{"formula": "Mn4ZnSSeTe3", "sg": "Cm", "xc": "GGA-PBEsol", "remark": "not the ground state", "total magnetic moment per atom [μB/atom]": 1.96}
{"formula": "calcium chloride", "sg": "#166", "xc": "DD-RSH-CAM", "calculated bandgap [eV]": 9.04, "experiment": "CaCl2 (Pnnm): band gap 10.5 eV (single crystal, XPS and quantum yield)"}
{"formula": "ordered In₀.₅Ga₀.₂₅Al₀.₂₅As", "sg": "#156", "case": "with the lattice vectors of In₂GaAlP₄", "xc": "PET-OMAD-S (machine-learned potential)", "remark": "without LO-TO splitting", "highest optical phonon frequency at Γ [cm-1]": 392}
{"formula": "KCoO₂", "sg": "#129", "xc": "HISS", "remark": "not the ground state", "largest local spin magnetic moment μ_spin [μB]": 2.972}
{"formula": "Mg₂ScSn", "sg": "#123", "xc": "rVV10", "mean density of states in a window of roughly ±0.2 eV centred on EF [states/eV per atom]": 0.384, "mean Fermi velocity ⟨vF⟩ [10⁵ m/s]": 6.325}
{"formula": "Cd5STe4", "sg": "R3m", "xc": "CHGNet 0.3.0 (machine-learned potential)", "remark": "without LO-TO splitting", "highest optical phonon frequency at Γ [cm-1]": 190}
{"formula": "cobalt monoboride", "sg": "#62", "case": "biaxially strained by -1.5% in the (010) plane", "xc": "r²SCAN", "atomic volume [Å³/atom]": 7.4, "experiment": "unstrained CoB (Pnma): volume 7.86 Å³/atom (diffraction)"}
{"formula": "BaNiAs", "sg": "#187", "xc": "rSCAN", "formation energy [eV atom⁻¹]": -0.77}
{"formula": "face-centered cubic platinum", "case": "biaxially strained by +2.25% in the (111) plane", "xc": "MEAM (force field)", "strain energy Es [meV per atom]": 14.58, "avg. in-plane stress (+ = tension) [GPa]": 6.562}
{"formula": "Ba₂LaTaO₆", "sg": "#12", "xc": "GGA-PBEsol", "formation energy [eV atom⁻¹]": -3.21}
{"formula": "Ag2ZnPbTe4", "sg": "I-42m", "case": "at 3 GPa", "xc": "GGA-PBEsol", "atomic volume [Å³/atom]": 30.2}
{"formula": "Ti2Co", "sg": "I4/mcm", "xc": "HSEsol", "mean density of states in a window of roughly ±0.4 eV centred on EF [states/eV per atom]": 0.704}
{"formula": "ilmenite cadmium metastannate", "sg": "#148", "case": "+1.5% strain applied along the [11-20] axis", "xc": "HSE", "calculated bandgap [eV]": 2.78, "experiment": "unstrained CdSnO3 (ilmenite, R-3): band gap 3.07 eV"}
{"formula": "KMg₄As₃", "sg": "#166", "xc": "r²SCAN", "electron band mass [m_e]": 0.17}
{"formula": "Ta3Co2In3", "sg": "P-62m", "xc": "PBEsol+DMFT", "maximum long-time d-shell magnetic moment in the paramagnetic phase [μB]": 0.500, "max. instantaneous d moment [μB]": 1.496, "quasiparticle mass enhancement 1/Z": 1.599}
{"formula": "ordered AgInSe₀.₅S₁.₅", "sg": "#5", "xc": "PET-OMat-S (machine-learned potential)", "bulk modulus [GPa]": 50}
{"formula": "NbRuAs", "sg": "F-43m", "xc": "GGA-PBEsol", "wavenumber of the lowest-lying optical phonon at the Brillouin zone centre (negative if imaginary) [cm-1]": 201.9, "orientationally averaged electronic relative permittivity εr,∞": 22.30, "lattice thermal conductivity at 300 K, averaged over x, y and z [W/mK]": 36.53, "direction-averaged lattice contribution to the thermal conductivity at 300 K with every element isotopically pure [W/mK]": 38.21, "mean long-wavelength refractive index": 4.723, "Δn (ne − no)": 0.000}
{"formula": "Fe₃CoPt₂", "sg": "#123", "xc": "MACE-MPA-0 (machine-learned potential)", "G_VRH [GPa]": 81.85, "Hill-averaged Young's modulus [GPa]": 216.3, "stiffness matrix element C11 [GPa]": 335.3, "stiffness matrix element C12 [GPa]": 88.92, "stiffness matrix element C13 [GPa]": 176.2, "stiffness matrix element C33 [GPa]": 262.8}
{"formula": "NiWF6", "sg": "R-3", "xc": "MACE-MPA-0 (machine-learned potential)", "stiffness matrix element C44 [GPa]": 31.09, "Voigt-Reuss-Hill Poisson ratio ν_VRH": 0.224, "longitudinal sound velocity vl (polycrystalline) [km s⁻¹]": 3.141, "polycrystalline transverse sound velocity [km s⁻¹]": 1.873, "Debye temperature from elastic constants [K]": 253.8}
{"formula": "HgSnCl₆", "sg": "#148", "xc": "r²SCAN", "remark": "without LO-TO splitting", "highest optical phonon frequency at Γ [cm-1]": 307}
{"formula": "Sc₂FeCuCo₄C₂", "sg": "#139", "xc": "SevenNet-l3i5 (machine-learned potential)", "atomic volume [Å³/atom]": 11.3}
{"formula": "NiAgC₄N₄", "sg": "#63", "xc": "r2SCAN+D3(BJ)", "atomic volume [Å³/atom]": 16.0}
{"formula": "Mg₃HfTi₂N₆", "sg": "#12", "xc": "HSE", "unit-cell edge length a [angstrom]": 5.304, "b [angstrom]": 9.194, "c [angstrom]": 5.322, "density [g/cm^3]": 5.847, "average nearest-neighbor distance [angstrom]": 2.117, "lattice angle β of the conventional cell [°]": 109.3}
{"formula": "ScPdNi₄", "sg": "#216", "xc": "SG4", "bulk modulus [GPa]": 186}